First-principles data

Formula; Space group; Case; Theory; Remark; Ionization energy [eV]; expt.
Ga3AlN4(11-20) slab; P3m1; film 4.7 angstroms in thickness; PBE0@PBE; -; 6.76; -
BaBiO2Cl(100) slab; Cmcm; film 8.7 angstroms in thickness; DFT-PBE; -; 4.54; -
InGaN2(11-20) slab; P3m1; film 10.1 angstroms in thickness; AM05; -; 5.35; -
InGaSe2; P6_3mc; 2D sheet, 3 ML; rSCAN; doubtful; 5.42; -
Sc3InAlN5(110) slab; I4mm; film 4.5 angstroms in thickness; DFT-PBEsol; -; 3.82; -
BiSbSe2Te; P2/m; 2D sheet, 1L; HSE06@PBE; -; 5.85; -
CdSnS2; R3m; sheet, 1 layer; r2SCAN+D3(BJ); doubtful; 5.55; -
cadmium(II) iodide; R3m; 2D sheet, 3 ML; HSE06+D3(BJ); -; 6.92; -
Sr2MgB2O6(100) slab; C2/m; film 4.0 angstroms in thickness; DFT-PBE; -; 4.08; -
ScInN2(11-20) slab; R-3m; film 11.5 angstroms in thickness; DFT-r2SCAN; -; 4.21; -
GeSiN2O(100) slab; P2_1; film 14.4 angstroms in thickness; HSEsol; -; 7.74; -
Sc4Se2Te3S; -; 2D sheet; DFT-PBEsol; doubtful; 5.32; -
Mg3Zn2HgO6(100) slab; C2; film 14.7 angstroms in thickness; DFT-PBEsol; -; 5.90; -
NaLiAl2O4(010) slab; C2/m; film 7.1 angstroms in thickness; PBE+D2; -; 5.25; -
α-SnSe; Pnma; sheet, 3 layers; DFT-r2SCAN; -; 4.64; SnSe (orthorhombic (GeS-type, Pnma)): ionisation energy 4.92 eV ((100) face, XPS secondary cut-off)
TlYS2(11-20) slab; R-3m; film 5.9 angstroms in thickness; vdW-DF-C09; -; 4.00; -
M'-type yttrium orthotantalate(010) slab; -; film 16.3 angstroms in thickness; DFT (LDA); -; 7.74; -
N-phase sodium niobium oxide(11-20) slab; -; film 5.4 angstroms in thickness; DFT-PBE; -; 5.51; -
ZrPt2Se2S4; -; 2D sheet; DFT (LDA); -; 6.06; -
ScAlN2; Pmmn; (010) surface, 8.7 Å film; DFT-PBEsol; -; 4.02; -
Ba2HF3(11-20) slab; R3m; film 4.4 angstroms in thickness; PBE+D3(BJ); -; 4.02; -
hafnium titanate(001) slab; P2/c; film 10.3 angstroms in thickness; DFT-r2SCAN; -; 6.29; -
rutile stannic oxide(100) slab; P4_2/mnm; film 9.7 angstroms in thickness; DFT-PBEsol; -; 8.02; SnO2 (P42/mnm): ionisation energy 8.6 eV
silicon dioxide; -; thin (001)-oriented layer, about 7 Å thick, with selenium in place of the outermost oxygen; HSE06@PBE; -; 7.18; -